Computed values

monoclinic Ni₂CoIrSi₄ (space group Pm, monoclinic); BLYP; volume per atom 13.5 Å³/atom
hexagonal Tl₂Ba (space group P6₃/mmc, hexagonal), +1.5% isotropic strain within the (0001) plane; DFT (LDA); volume per atom 32.6 Å³/atom
monoclinic Al₃GaAs₄ (space group Pm, monoclinic); MACE-MPA-0+D3(BJ) (machine-learned potential); volume per atom 22.9 Å³/atom
chalcopyrite-type ZnGeP₂; CHGNet 0.3.0 (machine-learned potential); volume per atom 20.7 Å³/atom; vs experiment: volume 20.05 Å³/atom (diffraction)